{"formula": "B₂NP(112̄0) surface", "sg": "P3m1, trigonal", "case": "7.2 Å thick film", "xc": "HSE06@PBE", "calculated lowest direct bandgap [eV]": 1.998}
{"formula": "AgAl₃(001) surface", "sg": "P2/c, monoclinic", "case": "12.1 Å thick film", "xc": "DFT-LDA", "E_vac − EF [eV]": 4.28}
{"formula": "KAlMo2O8", "sg": "P-3m1", "case": "(10-10) surface, 4.9 Å film", "xc": "GGA-PBEsol", "calculated lowest direct bandgap [eV]": 0.676}
{"formula": "ordered CdS₀.₅Se₀.₅", "sg": "P3m1, trigonal", "case": "v_{Cd}⁰ (next to 4 S), 32 atoms/cell", "xc": "HSE", "remark": "doubtful: the moment doesn't fit the electron count, so bands are partly filled on this k-mesh", "calculated largest gap near EF [eV]": 1.593, "calculated energy separation between the highest filled and lowest empty states [eV]": 0.000, "total spin moment ms of the cell [μB]": 1.011, "largest atomic spin magnetic moment [μB]": 0.232}
{"formula": "ThMn₂Ge₂", "sg": "I4/mmm, tetragonal", "xc": "GGA-PBEsol", "volume [Å³/atom]": 16.9}
{"formula": "NaS₂", "sg": "I4̄2d, tetragonal", "case": "v_{S}⁰ (2-fold site), 24 atoms/cell", "xc": "HSE06@PBE", "calculated largest gap near EF [eV]": 2.430, "calculated energy separation between the highest filled and lowest empty states [eV]": 2.430}
{"formula": "MnS₂", "sg": "Pa3̄, cubic", "case": "v_{S}⁰, 24-site supercell, μ_Mn at the Mn-rich limit", "xc": "GGA-PBEsol", "formation enthalpy [eV]": 2.41}
{"formula": "AgSb2AlTe5", "sg": "P3m1", "case": "Sn substituting for Al, 1 in 4", "xc": "DFT-LDA", "density of states N(E) averaged over approximately EF ± 0.4 eV [states/eV per atom]": 0.272}
{"formula": "Ga₇As₃PSb₃", "sg": "P1, triclinic", "case": "Be_{Ga} (site 4 of 7), substituted fraction x = 1/14", "xc": "PET-OMat-S (machine-learned potential)", "energy of substitution [eV]": 0.38}
{"formula": "AuCu₂Sn₃(110) surface", "sg": "C2/m, monoclinic", "case": "8.2 Å thick film", "xc": "DFT-LDA", "density of states N(E) averaged over approximately EF ± 0.2 eV [states/eV per atom]": 0.441}
{"formula": "Ga₂Al₂GeO₈(001) surface", "sg": "C2/m, monoclinic", "case": "7.6 Å thick film", "xc": "GGA-PBE", "electron affinity [eV]": 5.36}
{"formula": "KMgP", "sg": "P4/nmm, tetragonal", "case": "v_{Mg}⁰, 24 atoms/cell", "xc": "GGA-PBEsol", "average outward breathing displacement of the defect's nearest neighbours [angstrom]": 0.088, "largest atomic shift in the host crystal [angstrom]": 0.115}
{"formula": "ordered Zn₀.₇₅Cd₀.₂₅Te", "sg": "Pm3̄m, cubic", "xc": "PBE+D3(BJ)", "remark": "doubtful: it includes the strain energy of another functional's geometry", "formation energy [eV/atom]": -0.17}
{"formula": "t-HfO₂(100) surface", "case": "5.4 Å thick film", "xc": "revPBE", "ionisation energy [eV]": 4.50}
{"formula": "Hf₂ZrGeO₈", "sg": "P2/m, monoclinic", "case": "Liᵢ⁰, supercell size: 24 atoms, reference: pure elements", "xc": "DFT-LDA", "remark": "doubtful: it includes the strain energy of another functional's geometry", "formation enthalpy [eV]": -0.93}
{"formula": "PbTe(110) surface", "sg": "Fm3̄m, cubic", "case": "4.5 Å thick film", "xc": "r²SCAN+rVV10", "electron affinity [eV]": 3.51, "measured": "PbTe (Fm-3m): electron affinity 4.6 eV (photoemission)"}
{"formula": "rutile-type SiO₂(110) surface", "case": "8.9 Å thick film", "xc": "HSE06@PBE", "calculated Eg [eV]": 5.58, "measured": "bulk SiO2 (P42/mnm): optical gap 8.75 eV (single crystal, 290 K, optical absorption threshold)"}
{"formula": "CeFeCoGe₂(100) surface", "sg": "I4̄m2, tetragonal", "case": "4.0 Å thick film", "xc": "GGA-PBEsol", "remark": "doubtful", "surface energy γ [J/m2]": 1.53}
{"formula": "GaAl₂As₃(100) surface", "sg": "Imm2, orthorhombic", "case": "8.0 Å thick film", "xc": "HSE", "ionisation energy [eV]": 5.70}
{"formula": "α-Ga₂O₃(101̄1) surface", "sg": "R3̄c, rhombohedral", "case": "6.3 Å thick film", "xc": "PBE+D3", "ionisation energy [eV]": 7.59}
{"formula": "SnS₂(001) surface", "sg": "Fd3̄m, cubic", "case": "7.9 Å thick film", "xc": "BLYP+D3(BJ)", "electron affinity [eV]": 4.77, "measured": "SnS2 (2H polytype, hexagonal layered, P-3m1): electron affinity 4.16 eV (single crystal, (001) face, 300 K, IPES and XPS secondary electron cut-off)"}
{"formula": "Nb2S3Te", "sg": "Pmn21", "case": "neutral Nb vacancy (5-fold site), 24-atom cell, from the pure elements", "xc": "r²SCAN", "remark": "doubtful: it includes the strain energy of another functional's geometry", "formation enthalpy [eV]": 4.03}
{"formula": "TiCo2Hg", "sg": "Fm-3m", "xc": "RPBE", "remark": "doubtful: it includes the strain energy of another functional's geometry", "formation energy [eV/atom]": -0.08}
{"formula": "ZrSnSe₄", "sg": "P3̄m1, trigonal", "xc": "PBE0", "calculated largest gap near EF [eV]": 1.722, "calculated energy separation between the highest filled and lowest empty states [eV]": 1.722}
{"formula": "ordered TiGe₀.₅Si₁.₅(100) surface", "sg": "C2, monoclinic", "case": "8.4 Å thick film", "xc": "GGA-PBEsol", "nearest-neighbor distance averaged over all atoms [angstrom]": 2.539, "distance between the top and bottom atomic planes of the slab [angstrom]": 6.472, "minimum interatomic distance [angstrom]": 2.493}
{"formula": "Fe₂Co(010) surface", "sg": "Fmmm, orthorhombic", "case": "7.9 Å thick film", "xc": "GGA-PBEsol", "nearest-neighbor distance averaged over all atoms [angstrom]": 2.386, "distance between the top and bottom atomic planes of the slab [angstrom]": 5.982, "minimum interatomic distance [angstrom]": 2.337}
{"formula": "β-GaS", "sg": "P6₃/mmc, hexagonal", "case": "nanosheet, 2-layer-thick film", "xc": "PBE+D3(BJ)", "cleavage energy [J/m2]": 0.29}
{"formula": "In₂Ga₂PSb₃", "sg": "R3m, rhombohedral", "case": "Pb_{Ga} (next to 3 P and 1 Sb), 12.5% Pb substitution", "xc": "GGA-PBEsol", "density of states N(E) averaged over approximately EF ± 0.4 eV [states/eV per atom]": 0.161}
{"formula": "NaBiSSe", "sg": "Pmn2₁, orthorhombic", "xc": "GGA-PBE", "effective mass of electrons [m_0]": 0.32}
{"formula": "CSi₇", "sg": "Amm2, orthorhombic", "case": "v_{Si}⁰ (site 3 of 5), 32 atoms/cell", "xc": "GGA-PBE", "density of states N(E) averaged over approximately EF ± 0.4 eV [states/eV per atom]": 0.227}
{"formula": "HfZr2N3", "sg": "P-3m1", "case": "(10-10) surface, 5.5 Å film", "xc": "GGA-PBEsol", "nearest-neighbor distance averaged over all atoms [angstrom]": 2.073, "distance between the top and bottom atomic planes of the slab [angstrom]": 4.228, "minimum interatomic distance [angstrom]": 2.022}
{"formula": "TaHgS₂(112̄0) surface", "sg": "R3̄m, rhombohedral", "case": "8.3 Å thick film", "xc": "GGA-PBEsol", "surface energy γ [J/m2]": 0.58}